Calculated properties

## NbSe2 (P63/mmc)
rev-vdW-DF2 results
volume: 21.4 Å³ per atom
measured: NbSe2 (P-6m2): volume 22.24 Å³/atom (diffraction)

## CsAgCdTe$_2$ (No. 119)
r2SCAN results
calculated band gap: 1.41 eV

## Ba3In2As2P2 (Cm), -0.75% biaxial strain in the (001) plane
HSE06 results
volume: 30.6 Å³ per atom

## C$_{28}$H$_{30}$O$_2$S$_2$ (No. 2)
DD-RSH-CAM results
calculated smallest direct gap: 2.743 eV

## LiSr$_2$AgO$_4$ (No. 123)
WC results
calculated band gap: 0.79 eV

## YHfTaO6 (P-31c)
rSCAN results
calculated smallest direct gap: 4.697 eV

## La2Zr2O7 (Fd-3m)
SevenNet-l3i5 (machine-learned potential) results
formation energy: -3.47 eV per atom
measured: formation enthalpy -4102 kJ/mol (powder, 298 K, high-temperature oxide melt drop solution calorimetry)

## Fe$_3$In (No. 223), with the lattice vectors of Fe$_3$Cd
r2SCAN+rVV10 results
density of states within about 0.2 eV of the Fermi level: 0.616 states/eV per atom
spin polarisation near the Fermi level: -34.73 %
largest spin moment on one atom: 2.797 μB

## C$_{28}$H$_{15}$N$_5$ (No. 2), at a pressure of 1 GPa
rVV10 results
volume: 9.6 Å³ per atom
measured: C28H15N5 (P-1) at ambient pressure: volume 10.91 Å³/atom (293 K, diffraction)

## PdNi$_2$ (No. 12)
PBEsol results
volume: 11.9 Å³ per atom

## BeZnSe$_2$ (No. 9)
M06-SX results
remark: doubtful: it includes the strain energy of another functional's geometry
energy relative to the Cm order: -0.013 meV/atom

## YAuO$_2$ (No. 194), biaxial ε$_∥$ = +1%, (0001) plane
CHGNet 0.3.0+D3(BJ) (machine-learned potential) results
energy relative to the unstrained cell: 1.287 meV/atom
mean in-plane stress, positive in tension: 1.293 GPa

## Pt$_5$PdCo$_6$ (No. 71), biaxial ε$_∥$ = +0.8%, (001) plane
r2SCAN results
density of states within about 0.4 eV of the Fermi level: 0.831 states/eV per atom
spin polarisation near the Fermi level: -62.89 %
largest spin moment on one atom: 2.192 μB
mean in-plane stress, positive in tension: 1.131 GPa

## CsRbZnFeH$_6$ (No. 156)
HSE06 results
elastic constant C33: 151.4 GPa
elastic constant C44: 8.66 GPa
Poisson's ratio (Hill average): 0.254
longitudinal speed of sound in a polycrystal: 3.553 km/s
transverse speed of sound in a polycrystal: 2.041 km/s
elastic Debye temperature: 273.6 K

## MnRu3 (Pmmn), -1.2% biaxial strain in the (001) plane
PET-OMat-S (machine-learned potential) results
volume: 12.9 Å³ per atom

## K$_2$Sb$_2$TeSe$_3$ (No. 1)
SCAN results
mean electron effective mass: 0.39 electron masses

## RbPbCl$_3$ (No. 140)
r2SCAN results
volume: 34.1 Å³ per atom

## Y2Cu2In (P4/mbm), +2.4% uniaxial strain along [110]
r2SCAN results
density of states within about 0.2 eV of the Fermi level: 0.733 states/eV per atom
uniaxial stress, positive in tension: 1.865 GPa

## La2CrAlO6 (P4/mmm)
r2SCAN results
remark: not the ground state
hole mass (harmonic mean over directions): 1.762 m_e
shear modulus (Hill average): 131.9 GPa
Young's modulus (Hill average): 326.6 GPa
elastic constant C11: 385.3 GPa
elastic constant C12: 124.9 GPa
elastic constant C13: 114.1 GPa

## Ca$_2$FeBiO$_6$ (No. 12)
PBEsol results
remark: not the ground state
density of states within about 0.2 eV of the Fermi level: 0.320 states/eV per atom
spin polarisation near the Fermi level: -74.24 %
largest spin moment on one atom: 2.318 μB

## RuCo$_2$Ni (No. 8)
rSCAN results
density of states within about 0.2 eV of the Fermi level: 1.046 states/eV per atom
mean Fermi velocity: 2.814 10⁵ m/s
spin polarisation near the Fermi level: -35.16 %
largest spin moment on one atom: 1.918 μB

## MgDy$_2$S$_3$ (No. 164)
PBEsol+SOC results
density of states within about 0.2 eV of the Fermi level: 1.901 states/eV per atom
largest spin moment on one atom: 4.372 μB
largest orbital moment on one atom, in size: 3.081 μB

## Nb2MoO6 (P3)
r2SCAN results
volume: 11.3 Å³ per atom

## Zn$_3$InAlSe$_6$ (No. 146)
MACE-MPA-0 (machine-learned potential) results
shear modulus (Hill average): 21.46 GPa
Young's modulus (Hill average): 55.08 GPa
elastic constant C11: 71.14 GPa
elastic constant C12: 32.19 GPa
elastic constant C13: 22.04 GPa
elastic constant C33: 86.32 GPa